Compound; Symmetry; Case; Theory; Remark; Result; experiment
Cu3AuO8; #38; at 8 gigapascals; LDA; -; DOS within ~0.4 eV of E_F 0.655 states/eV per atom; -
In4AsSb3; P-4m2; at 3 GPa; PBE; -; minimum optical phonon frequency ω_min at the Γ point (imaginary modes negative) 31.35 cm-1; -
rutile ZnF2; P42/mnm; +3% uniaxial strain along [001]; PBEsol; -; m_e* 0.42 m_0; -
Al5InN6; P31m; +3% biaxial strain in the (0001) plane; PBE; -; "cell length a 5.708 angstrom; cell parameter along the c axis 5.057 angstrom; mass per unit volume 3.884 g/cm3; average nearest-neighbour interatomic distance 1.943 angstrom; minimum distance from Al to its nearest neighbors 1.909 angstrom; first-shell Al bond distance (max.) 1.993 angstrom"; -
WSiC2; #160; -; r²SCAN+rVV10; -; "DOS within ~0.2 eV of E_F 0.389 states/eV per atom; average Fermi velocity 3.461 10⁵ m/s"; -
spinel CdCr2O4; Fd-3m; no spin; SCAN; doubtful: it includes the strain energy of another functional's geometry; E − E(FM start) 2625 meV per Cr atom; -
B1 BiY; -; -; PBEsol; -; "DOS within ~0.2 eV of E_F 0.152 states/eV per atom; average Fermi velocity 7.378 10⁵ m/s"; -
SrS; #225; fixed SrSe cell; r²SCAN+D3(BJ); -; "G_H 28.30 GPa; VRH-averaged elastic modulus E 65.85 GPa; elastic stiffness c11 72.40 GPa; elastic stiffness c12 12.72 GPa; elastic stiffness c44 27.31 GPa"; -
Pb2CGe; #115; -; r²SCAN; -; DOS within ~0.2 eV of E_F 0.309 states/eV per atom; -
GeVCSn; P3m1; -; MACE-MPA-0 (machine-learned potential); -; V/N 18.1 Å³ per atom; -
NiTe; -; sheet, fixed CuTe cell; LDA; doubtful; DOS within ~0.2 eV of E_F 0.987 states/eV per atom; -
Sn3WS8; #166; -2.4% (0001) biaxial strain, out-of-plane dimension fixed; PBE; -; "average nearest-neighbour interatomic distance 2.498 angstrom; minimum distance from W to its nearest neighbors 2.420 angstrom; first-shell W bond distance (max.) 2.420 angstrom"; -
GeCO4; #5; at 7.5 gigapascals; PBEsol; -; "cell length a 8.517 angstrom; b-axis length 5.344 angstrom; cell parameter along the c axis 6.050 angstrom; mass per unit volume 3.585 g/cm3; average nearest-neighbour interatomic distance 1.469 angstrom; ⟨d_NN⟩ (Ge site, 4-fold coordination) 1.809 angstrom"; -
Al2GeSiO7; Cm; -; MACE-MPA-0 (machine-learned potential); -; minimum optical phonon frequency ω_min at the Γ point (imaginary modes negative) 43.75 cm-1; -
Mg2ZnO3; P-3m1; -2.4% uniaxial strain along [0001]; PBE; without LO-TO splitting; maximum zone-center phonon frequency (no LO-TO splitting) 607 cm-1; -
ScLaO3; #156; at 1.5 gigapascals; r²SCAN; -; relative volume change -1.229 %; -
Fe4SbAs; P4mm; -2.4% biaxial strain in the (110) plane; PBEsol; -; "cell length a 3.745 angstrom; cell parameter along the c axis 5.718 angstrom; mass per unit volume 8.713 g/cm3; average nearest-neighbour interatomic distance 2.420 angstrom; minimum distance from Fe to its nearest neighbors 2.391 angstrom; first-shell Fe bond distance (max.) 2.719 angstrom"; -
Nb2Mo2ZrN5; #44; -; r²SCAN; -; DOS within ~0.2 eV of E_F 0.399 states/eV per atom; -
Be4SeTe3; #115; -; PBEsol; -; m_e* 0.36 m_0; -
PtCu2Al3; Fmm2; -; r²SCAN; -; "mass per unit volume 7.942 g/cm3; average nearest-neighbour interatomic distance 2.442 angstrom; cell length a 4.653 angstrom; b-axis length 8.342 angstrom; cell parameter along the c axis 8.686 angstrom; ⟨d_NN⟩ (Pt site, 13-fold coordination) 2.809 angstrom"; -
Mo2CdCaO8; #82; biaxially strained by -1% in the (100) plane; PBEsol; -; V/N 12.3 Å³ per atom; -
GaTiSb; #43; biaxially strained by +0.8% in the (010) plane; PBEsol; -; "cell length a 5.298 angstrom; b-axis length 9.171 angstrom; cell parameter along the c axis 8.972 angstrom; mass per unit volume 7.294 g/cm3; average nearest-neighbour interatomic distance 2.729 angstrom; minimum distance from Ti to its nearest neighbors 2.717 angstrom"; -
SnAgLi2; #225; -; PBEsol; -; incompressibility 48 GPa; -
RbKLa2S4; C2/m; -; PET-OMat-S+D3(BJ) (machine-learned potential); -; minimum optical phonon frequency ω_min at the Γ point (imaginary modes negative) 71.27 cm-1; -
CdGeNAs; #156; at 2 gigapascals; PBE; -; V/N 19.6 Å³ per atom; -
InSe; -; sheet, +1.6% in-plane uniaxial strain perpendicular to the shortest lattice vector, other dimensions fixed; SevenNet-0 (machine-learned potential); -; "strain-induced change in total energy 1.147 meV per atom; σ_2D (uniaxial, tensile positive) 0.651 N/m"; -
ZnMgO2; #8; 44% unlike-species pairs, Cm ordering; PBE+D3(BJ); -; calculated bandgap 1.90 eV; ZnMgO2 (alloy, P63mc): band gap 4.5 eV (film)
MoWTe4; #11; +1.2% uniaxial strain parallel to [100]; PBE+D3(BJ); -; V/N 24.4 Å³ per atom; -
CoVSi; #216; -; PBE; without LO-TO splitting; maximum zone-center phonon frequency (no LO-TO splitting) 358 cm-1; -
HfTiVN3; P3m1; -; PBEsol; doubtful; DOS within ~0.2 eV of E_F 0.509 states/eV per atom; -
Ni4MgS6; #148; -; r²SCAN; -; DOS within ~0.4 eV of E_F 0.582 states/eV per atom; -
FeZnNa2F7; #46; -; r²SCAN; -; calculated k-mesh bandgap (can be wider than the actual bandgap, values under 0.1 eV given as 0) 2.20 eV; -